With BEEF-vdW, we obtain for tetragonal CsO2 [I4/mmm] a mean atomic volume of 26.0 Å³ per atom. Measurements on it find a volume of 24.55 Å³/atom (diffraction).
Calculations on TeCl4 [C2/c] with PET-OMATPES (a learned potential that was trained on r²SCAN), at its own relaxed structure and not DFT's yield a mean atomic volume of 31.7 Å³ per atom. Experimentally, it has a volume of 30.23 Å³/atom (diffraction).
Calculations on chalcopyrite AgFeSe2 with OFR2 yield a mean atomic volume of 23.1 Å³ per atom.
Calculations on orthorhombic YTe3 [Cmcm] with B3LYP (remark: it relaxed far from the starting structure) yield a mean atomic volume of 40.9 Å³ per atom.
Calculations on monoclinic KPb2Cl5 [P2_1/c] with vdW-DF2 yield a mean atomic volume of 29.8 Å³ per atom. In the lab, KPb2Cl5 (P21/c) shows a volume of 27.44 Å³/atom (diffraction).
Calculations on LiZnPO4 [Cc] with PBEsol yield a mean atomic volume of 12.0 Å³ per atom. Experiment gives it a volume of 12.02 Å³/atom (diffraction).
With BEEF-vdW, we obtain for antiferroelectric orthorhombic NaNbO3 [Pbcm] a mean atomic volume of 12.4 Å³ per atom. As measured, NaNbO3 (Pbcm) has a volume of 11.92 Å³/atom (diffraction).
With MS2, we obtain for orthorhombic Rh2Si [Pnma] a mean atomic volume of 12.9 Å³ per atom.
With PET-OMATPES (a learned potential that was trained on r²SCAN), at its own relaxed structure and not DFT's, we obtain for orthorhombic Mn2SiO4 [Pnma] a mean atomic volume of 11.5 Å³ per atom. In experiments on it, the volume is 11.61 Å³/atom (diffraction).
Calculations on orthorhombic I with r²SCAN+D4 yield a mean atomic volume of 42.2 Å³ per atom. Measurements on it find a volume of 42.63 Å³/atom (diffraction).
With HSE06+D3, we obtain for hexagonal close-packed Tc a mean atomic volume of 13.5 Å³ per atom. In experiments on it, the volume is 14.30 Å³/atom (diffraction).
With PET-MAD (a learned potential that was trained on r²SCAN), at its own relaxed structure and not DFT's, we obtain for monoclinic AlI3 [P2_1/c] a mean atomic volume of 43.9 Å³ per atom. Measurements on AlI3 (P21/c) find a volume of 41.17 Å³/atom (diffraction).